First-principles data

Within PBE+D3(BJ), tetragonal Cd2PbSe3 [I-4m2] is found to have a cell volume per atom of 32.5 A^3/atom. tetragonal HgMnTe2 [P-4m2] was studied in r2SCAN meta-GGA (remark: not the ground state), where its maximum site-projected spin moment equals 4.404 μ_B. tetragonal TiAlP2 [P-4m2] was studied in GGA-PBE, where its cell volume per atom equals 21.5 A^3/atom. calcite-type indium borate was studied in DFT-LDA, where its lowest zone-center optical phonon frequency (negative if imaginary) equals 152.5 cm-1. Within CHGNet 0.3.0 (machine-learned potential), orthorhombic Nb3CrN4 [Imm2] (biaxial ε_∥ = -1.5%, (010) plane) is found to have a cell volume per atom of 10.3 A^3/atom. arsenolite (arsenic trioxide) [Fd-3m] was studied in rev-vdW-DF2, where its cell volume per atom equals 16.3 A^3/atom. In experiments on it, the volume is 16.98 Å³/atom (diffraction). triclinic ordered ZnSn0.5Si0.25Ge0.25N2 [P1] (biaxial ε_∥ = -3%, (001) plane) was studied in PBE0@PBE, where its calculated minimum vertical band gap equals 3.250 eV. hexagonal AlBN2 [P-6m2] (under 1 GPa) was studied in MS2, where its calculated minimum vertical band gap equals 2.669 eV. tetragonal ordered Hf0.5Zr0.5O2 [P-4m2] (+0.8% strain applied along the [110] axis) was studied in GGA-PBE (remark: without LO-TO splitting), where its top zone-centre optical mode equals 634 cm-1. Within GGA-PBEsol, monoclinic PtNi3Ge2Si2 [Pm] is found to have a minimum first-shell distance around Ni of 2.292 Å and a maximum first-shell bond length around nickel of 2.799 Å. tetragonal BaCaVO4 [I4mm] (biaxial ε_∥ = +1.5%, (100) plane) was studied in GGA-PBE (remark: doubtful: the k-mesh, or the interpolation on it, may be too coarse), where its density of states within about 0.2 eV of the Fermi energy equals 0.383 states/eV per atom. orthorhombic TiTaGe2Si2 [F222] (-0.75% strain applied along the [100] axis) was studied in GGA-PBEsol, where its cell volume per atom equals 14.8 A^3/atom. tetragonal LaIn6 [P4/nbm] was studied in MACE-MPA-0 (machine-learned potential), where its lowest zone-center optical phonon frequency (negative if imaginary) equals 17.24 cm-1. Within r2SCAN meta-GGA, a sheet of CsF is found to have an electron affinity χ of 0.31 eV. A nanosheet of tungsten ditelluride was studied in GGA-PBE, where its electron affinity χ equals 3.62 eV. Within MEAM (force field), rhombohedral Pt2Cu3 [R-3m] is found to have a cell volume per atom of 13.4 A^3/atom. anatase (titanium dioxide) (biaxial ε_∥ = +3%, (001) plane) was studied in CHGNet 0.3.0+D3(BJ) (machine-learned potential), where its ΔE vs. the undeformed cell equals 15.66 meV atom⁻¹ and its average in-plane stress (tensile positive) equals 7.287 GPa. cubic iron(III) fluoride [Pm-3m] (biaxial ε_∥ = -0.8%, (001) plane) was studied in PBE+U, where its cell volume per atom equals 14.5 A^3/atom. As measured, unstrained FeF3 (R-3c) has a volume of 12.98 Å³/atom (diffraction). Hf2Zr2NbN5 [I4/mmm] was studied in GGA-PBE, where its cell volume per atom equals 11.7 A^3/atom. A nanosheet of platinum dioxide (in-plane ε_xx = ε_yy = -0.8%) was studied in HSE06@PBE, where its ionisation energy equals 8.08 eV. orthorhombic Ge3Si11 [Imm2] (-1.5% strain applied along the [100] axis) was studied in GGA-PBEsol, where its maximum first-shell bond length around silicon equals 2.389 Å and its mean transverse normal strain equals 0.317 %. Cd2Sn2S3Se [Cm] (at 4 GPa) was studied in GGA-PBEsol, where its cell volume per atom equals 21.2 A^3/atom. Within GFN1-xTB (tight binding), cubic titanium disulfide [Fd-3m] (+2.25% (001) biaxial strain, out-of-plane dimension fixed) (remark: without LO-TO splitting) is found to have a top zone-centre optical mode of 323 cm-1. Within GGA-PBE, hexagonal CaMgCuS3 [P-62c] (remark: doubtful) is found to have a density of states within about 0.4 eV of the Fermi energy of 0.519 states/eV per atom. monoclinic Fe8Co5Ni3 [P2/m] was studied in EAM (force field) (remark: doubtful: it relaxed to a cell whose proportions differ from the given one's by over 8%; without LO-TO splitting), where its top zone-centre optical mode equals 302 cm-1. A nanosheet of Sn3S4Se2 (+1.5% in-plane uniaxial strain perpendicular to the shortest lattice vector, other dimensions fixed) was studied in PET-OMat-S (machine-learned potential), where its ΔE vs. the undeformed cell equals 1.723 meV atom⁻¹ and its uniaxial stress (tension positive) equals 0.893 N/m. Within rev-vdW-DF2, hexagonal Ga3B3N4Sb2 [P-6m2] is found to have a calculated E_gap of 0.00 eV. Within GGA-PBEsol, Sr3FeIrO6 [R-3c] is found to have a cell volume per atom of 13.2 A^3/atom. Within DFT-LDA, rhombohedral SnHfO3 [R-3] is found to have a reciprocal of the direction-averaged inverse hole effective mass of 0.531 m_e. wurtzite GaN [P63mc] was studied in GW (G₀W₀@PBE), where its calculated E_gap equals 2.83 eV. Measurements on it find a band gap of 3.4 eV (2H). Within r2SCAN meta-GGA, cubic PbLaNi2S6 [Fm-3m] is found to have a cell volume per atom of 18.9 A^3/atom. Within GGA-PBE, rhombohedral MnPd [R-3m] (remark: not the ground state) is found to have a theoretical density of 8.809 g cm⁻³, a mean nearest-neighbour (NN) spacing of 2.699 Å, a lattice parameter a of 2.871 Å, a c-axis lattice parameter of 12.78 Å and an average Mn-site bond length (12 nearest neighbors) of 2.785 Å.